Computed values

Compound  Space group  System  Method  Calculated electronic band gap [eV]  lab value
BiCuSeO  #129  -  DFT (PBEsol)  0.29  band gap = 0.84 eV (tetragonal ZrSiCuAs-type, powder, UV-Vis-NIR diffuse reflectance)
SrMg2N2  P4mm  -1.5% uniaxial strain along [100], other dimensions held  B3LYP  2.71  -